{"formula": "monoclinic Gd₂BaSe₃", "sg": "C2/m, #12", "xc": "DFT-PBEsol", "V/N [Å^3/atom]": 27}
{"formula": "orthorhombic CrV", "sg": "Imma, #74", "xc": "DFT-HSE06", "V/N [Å^3/atom]": 12}
{"formula": "Mg3NbAu4", "sg": "P4/mmm", "case": "-1% biaxial strain in the (001) plane", "xc": "PET-OMat-S (machine-learned potential)", "V/N [Å^3/atom]": 18}
{"formula": "tetragonal PtAuPd₆", "sg": "P4/mmm, #123", "xc": "DFT-PBEsol", "V/N [Å^3/atom]": 15}
{"formula": "orthorhombic Co₂TiZr₂Si₃", "sg": "Cmc2₁, #36", "xc": "HISS", "V/N [Å^3/atom]": 14}
{"formula": "rhombohedral In₅NAs₂Sb₂", "sg": "R3m, #160", "xc": "MS1", "V/N [Å^3/atom]": 28}
{"formula": "hexagonal NiCo₄Fe", "sg": "P6/mmm, #191", "xc": "DFT-r2SCAN", "V/N [Å^3/atom]": 11}
{"formula": "orthorhombic HfAgScS₄", "sg": "Imma, #74", "xc": "DFT-PBEsol", "V/N [Å^3/atom]": 21}
{"formula": "NiSe2", "sg": "P-3m1", "xc": "DFT (LDA)", "V/N [Å^3/atom]": 17, "experiment": "NiSe2 (Pa-3): volume 17.65 Å³/atom (diffraction)"}
{"formula": "orthorhombic TaMo₂TiSi₄", "sg": "Pmm2, #25", "case": "-2.4% (100) biaxial strain", "xc": "DFT-r2SCAN", "V/N [Å^3/atom]": 15}
{"formula": "tetragonal germanium(IV) selenide", "sg": "I-42d, #122", "case": "+0.8% (001) biaxial strain", "xc": "rVV10", "remark": "doubtful: it relaxed to a cell whose proportions differ from the given one's by over 8%", "V/N [Å^3/atom]": 28}
{"formula": "Zr2V4TaMoGe4", "sg": "I4mm", "xc": "DFT-HSE06", "V/N [Å^3/atom]": 16}
{"formula": "MgHf2Ni4Al", "sg": "P-3m1", "case": "+1% biaxial strain in the (10-10) plane", "xc": "DFT-r2SCAN", "V/N [Å^3/atom]": 15}
{"formula": "hexagonal CoTi₃Hf₃SeS", "sg": "P-6, #174", "xc": "DFT-HSE06", "V/N [Å^3/atom]": 16}
{"formula": "monoclinic CdLiCsSe₂", "sg": "Cm, #8", "xc": "PET-MAD-S 1.6 (machine-learned potential)", "V/N [Å^3/atom]": 29}
{"formula": "cubic RuScRb₂O₆", "sg": "Fm-3m, #225", "xc": "DFT-r2SCAN", "V/N [Å^3/atom]": 13}
{"formula": "tetragonal SnGaIr₂Fe₄", "sg": "P-4m2, #115", "xc": "DFT-HSE06", "V/N [Å^3/atom]": 14}
{"formula": "trigonal Al₄Cu₅Pt", "sg": "P3m1, #156", "xc": "DFT-HSE06", "V/N [Å^3/atom]": 14}
{"formula": "ScInS2", "sg": "R3m", "case": "at 1 GPa", "xc": "vdW-DF2", "V/N [Å^3/atom]": 24}
{"formula": "cubic Mg₇Pt₃", "sg": "Im-3m, #229", "xc": "DFT-r2SCAN", "V/N [Å^3/atom]": 20}
{"formula": "trigonal TiNb₂Pb₃O₉", "sg": "P-3m1, #164", "xc": "GAM", "V/N [Å^3/atom]": 14}
{"formula": "Rb2SnCl4I2", "sg": "I4/mmm", "xc": "revTPSS", "V/N [Å^3/atom]": 36}
{"formula": "trigonal PtIrBaO₆", "sg": "P312, #149", "xc": "DFT-PBEsol", "remark": "doubtful", "V/N [Å^3/atom]": 15}
{"formula": "β-TaNO", "sg": "P21/c", "case": "at 5 GPa", "xc": "SevenNet-0 (machine-learned potential)", "V/N [Å^3/atom]": 11, "experiment": "TaNO (P21/c) at ambient pressure: volume 10.76 Å³/atom (diffraction)"}
{"formula": "triclinic C₄H₁₂F₄O₂Se₂Sn₂", "sg": "P-1, #2", "case": "under uniaxial strain of +2.4% in the [100] direction", "xc": "rVV10", "V/N [Å^3/atom]": 12}
{"formula": "orthorhombic moly disilicide", "sg": "Cmcm, #63", "xc": "DFT-r2SCAN", "V/N [Å^3/atom]": 14, "experiment": "MoSi2 (I4/mmm): volume 13.42 Å³/atom (diffraction)"}
{"formula": "EuPtAl2", "sg": "Cmcm", "xc": "PET-OMat-S (machine-learned potential)", "V/N [Å^3/atom]": 21}
{"formula": "triclinic C₁₈H₁₀Cl₂O₂S₂", "sg": "P-1, #2", "case": "under uniaxial strain of -1.5% in the [100] direction", "xc": "r2SCAN+D3(BJ)", "remark": "doubtful: the cell isn't fully relaxed", "V/N [Å^3/atom]": 11, "experiment": "unstrained C18H10Cl2O2S2 (P-1): volume 11.20 Å³/atom (130 K, diffraction)"}
{"formula": "half-Heusler InLiSi", "xc": "optB88-vdW", "V/N [Å^3/atom]": 21}
{"formula": "SnSeTe", "sg": "P21/m", "xc": "rev-vdW-DF2", "V/N [Å^3/atom]": 30}
{"formula": "orthorhombic BiAgPd₃Ni₃", "sg": "Amm2, #38", "case": "moments aligned ferromagnetically", "xc": "DFT-PBEsol", "V/N [Å^3/atom]": 14}
{"formula": "tetragonal Ir₄Fe₅", "sg": "I4/mmm, #139", "xc": "DFT-PBEsol", "remark": "not the ground state", "V/N [Å^3/atom]": 12}